GGA-PBE run on hexagonal HfSi (hafnium monosilicide) (P63/mmc) finished: lattice constant a = 3.741 Å, lattice constant c = 6.650 Å, density = 8.511 g/cm³, mean distance to the nearest neighbour = 2.726 Å, shortest distance between two atoms = 2.726 Å [measured: HfSi (FeB type, Pnma): density = 10.27 g/cm³]
GGA-PBE run on monoclinic CaSc2Te2Se2 (P2/m) (remark: doubtful) finished: mean electron mass = 0.38 electron masses
GGA-PBE run on TaNbC2 (P4/mmm), neutral Ta vacancy, 32-atom cell, from the pure elements (remark: doubtful: it includes the strain energy of another functional's geometry) finished: defect formation energy = 4.41 eV
PBE0@PBE run on orthorhombic PbSnO2 (Imma) finished: calculated smallest direct gap = 3.185 eV
GGA-PBE run on cubic Cs12Bi3Sb (Pm-3m) finished: volume = 53.2 Å³ per atom
GGA-PBEsol run on orthorhombic perovskite strontium hafnate (Pnma), (100) facet, slab thickness = 5.8 Å finished: surface energy = 1.24 J/m²
mBJ run on tetragonal MgMn2O4 (magnesium manganite) (I41/a), nitrogen substituting for oxygen (N_O), dopant: N, 12.5% (remark: not the ground state; doubtful: the cell's symmetry or starting geometry may have kept it from a lower structure) finished: largest spin moment on one atom = 3.637 μB
PET-OMat-S (machine-learned potential) run on tetragonal Cs2SnBrI5 (I4mm), neutral tin interstitial (Sn_i), 36-site supercell, all Δμ = 0 relative to the elemental phases finished: defect formation energy = -0.81 eV
GGA-PBE run on hexagonal Cu2CdSn (P-6m2), (11-20) facet, slab thickness = 8.4 Å finished: surface energy = 0.74 J/m²
rev-vdW-DF2 run on rhombohedral CdGeSe2 (R3m), freestanding sheet, number of layers: 4 (remark: doubtful) finished: work function = 6.15 eV
GGA-PBEsol run on TaMoSe4, freestanding sheet finished: energy of formation = -0.74 eV per atom
LDA run on Sn2SiGeO8 (Immm), neutral O vacancy (next to 1 Ge, 1 Si and 1 Sn), 24-atom cell finished: calculated gap between filled and empty levels = 1.413 eV
PBEsol+D3(BJ) run on rhombohedral SbAs (antimony arsenide) (R3m) finished: density of states within about 0.2 eV of the Fermi level = 0.093 states/eV per atom
GGA-PBE run on rhombohedral CuInSSe (R3m) finished: energy of formation = -0.41 eV per atom
GGA-PBE run on tetragonal YAgIn (I4mm), (110) facet, slab thickness = 9.9 Å finished: mean distance to the nearest neighbour = 2.998 Å, distance between the film's outermost nuclei = 7.596 Å, shortest distance between two atoms = 2.926 Å
LDA run on chalcopyrite NaPN2 finished: volume = 10.6 Å³ per atom [measured: volume = 10.78 Å³/atom (diffraction)]
GGA-PBE run on cubic lithium sulfide finished: mean electronic relative permittivity = 3.851, long-wavelength refractive index (mean over directions) = 1.962, birefringence (extraordinary less ordinary index) = 0.000
MACE-MPA-0 (machine-learned potential) run on monoclinic ordered Ge1.5Si1.5N4 (Pm), neutral missing silicon atom (v_Si) (site 1 of 3), 28-site supercell, all Δμ = 0 relative to the elemental phases finished: defect formation energy = 11.30 eV
PET-OMat-S (machine-learned potential) run on orthorhombic FeNiB2 (Pmn21), (010) facet, slab thickness = 10.4 Å finished: surface energy = 2.10 J/m²
r²SCAN run on silicon-XII, carbon on a lattice site (C_Si) (site 2 of 2), 1 of 32 replaced finished: lattice constant a = 9.263 Å, lattice constant c = 5.654 Å, mean distance from the doped site to its 4 nearest neighbours = 2.004 Å, change in volume per atom = -3.552 %
GGA-PBE run on tetragonal La4MnFe3Si4 (I-42m) (remark: doubtful: it includes the strain energy of another functional's geometry) finished: energy of formation = -0.55 eV per atom
LDA run on B2 nickel monoaluminide, (110) facet, slab thickness = 8.2 Å finished: calculated band gap = 0.00 eV [measured: bulk NiAl (CsCl structure, Pm-3m): band gap = 0 eV (metallic, no gap)]
LDA run on orthorhombic MnVO4 (Cmmm), platinum substituting for manganese (Pt_Mn), 1 of 4 replaced (remark: doubtful) finished: net spin moment of the cell = 8.265 μB
rVV10 run on orthorhombic Mg2CdO3 (Immm), (010) facet, slab thickness = 8.9 Å (remark: doubtful: it includes the strain energy of another functional's geometry) finished: surface energy = 0.82 J/m²
GGA-PBE run on PdTe (palladium monotelluride), slab cut parallel to the (11-20) plane, ca. 10 Å thick, outermost palladium exchanged for platinum finished: work function = 4.75 eV
GGA-PBEsol run on monoclinic ordered TaW0.5Mo0.5C2 (C2), nitrogen substituting for carbon (N_C) (next to 2 Mo, 3 Ta and 1 W), 1 of 12 replaced finished: density of states within about 0.4 eV of the Fermi level = 0.483 states/eV per atom
r2SCAN+SOC run on orthorhombic TiIrO4 (Cmmm) finished: density of states within about 0.4 eV of the Fermi level = 0.350 states/eV per atom
GGA-PBE run on orthorhombic Si2CGe (Pmc21), neutral germanium antisite on the silicon site (Ge_Si) (site 1 of 2), 32-site supercell, all Δμ = 0 relative to the elemental phases finished: defect formation energy = 0.67 eV
GGA-PBE run on monoclinic AgP2 (silver diphosphide) (P21/c), neutral missing phosphorus atom (v_P) (5-fold site), P-rich environment, 24 atoms per supercell finished: defect formation energy = 1.62 eV
GGA-PBE run on Zr2GeSiO8 (I-4), neutral Si-on-Zr antisite (site 1 of 2), 24-atom cell, from the pure elements finished: defect formation energy = 6.45 eV
GGA-PBE run on trigonal BeCd2Te3 (P3m1), bismuth substituting for tellurium (Bi_Te) (next to 3 Be and 1 Cd), 1 of 12 replaced (remark: doubtful: it includes the strain energy of another functional's geometry) finished: substitution energy = 1.78 eV
GGA-PBEsol run on Hf2Au (I4/mmm), (001) surface, 11.6 Å film finished: work function = 4.13 eV